| formula | symmetry | system | method | remark | result | measured |
|---|---|---|---|---|---|---|
| MoReTe$_{4}$ | P$\bar{6}$m2 | at 3 GPa | PBE+D3(BJ) | - | lattice constant a 3.435 Å; lattice constant c 13.18 Å; density 9.774 g/cm³; mean distance to the nearest neighbour 2.688 Å; shortest distance from Re to its first shell of neighbours 2.682 Å; longest distance from Re to its first shell of neighbours 2.682 Å | - |
| Pb$_{4}$S$_{3}$Se | R$\bar{3}$m | -4.5% biaxial strain in the (0001) plane | DFT (PBEsol) | - | strain normal to the (0001) plane 4.914 % | - |
| B32 LiAl | - | - | DFT (PBEsol) | - | lattice constant a 6.320 Å; density 1.785 g/cm³; mean distance to the nearest neighbour 2.737 Å | a = 6.37 Å (NaTl type, 300 K), density = 1.725 g/cm³ (δ, cubic) |
| Ba$_{2}$TaTiO$_{6}$ | Fm$\bar{3}$m | - | SevenNet-l3i5 (machine-learned potential) | - | longitudinal speed of sound in a polycrystal 5.864 km/s; transverse speed of sound in a polycrystal 3.306 km/s; elastic Debye temperature 457.2 K | - |
| Ge$_{3}$Si | P3m1 | +0.75% biaxial strain in the (0001) plane | DFT (PBEsol) | - | volume 22.4 Å³ per atom | - |
| CdZn$_{4}$S$_{5}$ | P3m1 | - | DFT (r2SCAN) | - | theoretical smallest direct gap 1.949 eV | CdZn4S5 (alloy, F-43m): band gap = 3.25 eV (film, 190 nm, optical absorption) |
| TaIrCo$_{2}$ | P4/mmm | - | MACE-MPA-0 (machine-learned potential) | - | lowest optical phonon at the zone centre (negative if imaginary) 103.2 cm⁻¹ | - |
| NbN | Fm-3m | - | DFT (PBEsol) | - | density of states within about 0.2 eV of the Fermi level 0.479 states/eV per atom; mean Fermi velocity 8.446 10⁵ m/s; shear modulus (Hill average) 136.9 GPa; Young's modulus (Hill average) 361.6 GPa; elastic constant C11 714.9 GPa; elastic constant C12 146.4 GPa | shear modulus = 165 GPa (Voigt average of elastic constants measured by neutron scattering), Young's modulus = 360 GPa (cubic, 298 K), C11 = 608 GPa (295 K, neutron scattering), C12 = 134 GPa (295 K, neutron scattering) |
| InGa3As3P | Amm2 | - | MACE-MPA-0 (machine-learned potential) | - | formation energy -0.30 eV per atom | - |
| PdAuAgIn | R$\bar{3}$m | - | DFT (PBE) | - | volume 18.0 Å³ per atom | - |
| In$_{3}$P$_{2}$As | Imm2 | - | DFT (PBE) | - | bulk modulus 55 GPa | - |
| SnSi$_{2}$CGe$_{2}$ | Cm | - | RPBE | - | density of states within about 0.2 eV of the Fermi level 0.141 states/eV per atom | - |
| TaNbC2 | P-6m2 | - | SevenNet-0 (machine-learned potential) | without LO-TO splitting | highest zone-center phonon 589 cm⁻¹ | - |
| Pb2AlSbO6 | P4/mmm | - | DFT (PBEsol) | - | volume 12.1 Å³ per atom | - |
| HfPtS$_{2}$Se$_{2}$ | - | atomically thin sheet | DFT (r2SCAN) | - | ionization energy 5.98 eV | - |
| MgCdGe$_{2}$O$_{6}$ | R3 | - | DFT (PBE) | - | volume 10.9 Å³ per atom | - |
| InS | - | atomically thin sheet | HSE06@PBE | - | theoretical smallest direct gap 2.493 eV | - |
| HfGeZrTiO8 | I-4 | - | DFT (PBEsol) | - | volume 10.4 Å³ per atom | - |
| PbGe$_{9}$ | Imm2 | - | DFT (r2SCAN) | doubtful | density of states within about 0.2 eV of the Fermi level 0.036 states/eV per atom | - |
| Ni$_{2}$FeSi | Fm$\bar{3}$m | on the lattice of Ru2FeSi | DFT (r2SCAN) | - | magnetic moment 0.91 μB per atom | - |
| TaW2 | I4/mmm | - | EAM (force field) | - | lowest optical phonon at the zone centre (negative if imaginary) 145.0 cm⁻¹ | - |
| PbZrO$_{3}$ | I4/mcm | - | DFT (PBEsol) | - | electron effective mass 0.29 electron masses | - |
| tetragonal BaTiO3 | P4mm | +1.2% uniaxial strain along [110] | DFT (PBEsol) | - | lattice constant a 3.990 Å; lattice constant c 4.041 Å; density 6.020 g/cm³; mean distance to the nearest neighbour 2.096 Å; shortest distance from Ba to its first shell of neighbours 2.792 Å; longest distance from Ba to its first shell of neighbours 2.888 Å | unstrained BaTiO3 (P4mm): density = 6.04 g/cm³; unstrained BaTiO3 (tetragonal perovskite, P4mm): a = 3.99, c = 4.03 Å |
| fcc Au | - | - | PET-OMat-S (machine-learned potential) | - | shear modulus (Hill average) 2.76 GPa; Young's modulus (Hill average) 8.23 GPa; elastic constant C11 132.8 GPa; elastic constant C12 130.8 GPa; elastic constant C44 5.35 GPa; Poisson's ratio (Hill average) 0.490 | shear modulus = 27 GPa (fcc), Young's modulus = 78 GPa (isotropic), C11 = 189 GPa (fcc), C12 = 164.5 GPa (single crystal), C44 = 41.5 GPa (single crystal), Poisson's ratio = 0.42 (fcc) |
| α-AlF3 | R-3c | - | revPBE | - | volume 12.0 Å³ per atom | volume = 10.92 Å³/atom (diffraction) |
| GeSi2O6 | C2 | - | DFT (PBEsol) | doubtful | hole mass (harmonic mean over directions) 3.296 m_e | - |
| ScB2N3 | P63/mcm | - | rev-vdW-DF2 | - | lowest optical phonon at the zone centre (negative if imaginary) -187.9 cm⁻¹ | - |
| spinel Mg$_{2}$VO$_{4}$ | - | no spin | PBEsol+U | doubtful: the average over energy may be far from the value at the Fermi level itself, and can even change the other way | density of states within about 0.4 eV of the Fermi level 0.726 states/eV per atom | - |
| TiNbCu4 | Amm2 | -1% biaxial strain in the (001) plane | DFT (r2SCAN) | - | lattice constant a 4.325 Å; lattice constant b 8.080 Å; lattice constant c 4.587 Å; density 8.182 g/cm³; mean distance to the nearest neighbour 2.571 Å; shortest distance from Cu to its first shell of neighbours 2.547 Å | - |
| In$_{2}$AlGaS$_{6}$ | R3 | - | MACE-MPA-0 (machine-learned potential) | - | lowest optical phonon at the zone centre (negative if imaginary) 67.85 cm⁻¹ | - |
| CoSb$_{6}$Te$_{2}$ | P$\bar{6}$2m | at 2 GPa | DFT (LDA) | - | density of states at the Fermi level 0.630 states/eV per atom | - |
| Co2NBr | P3m1 | - | PET-OMat-S (machine-learned potential) | - | lowest optical phonon at the zone centre (negative if imaginary) 96.67 cm⁻¹ | - |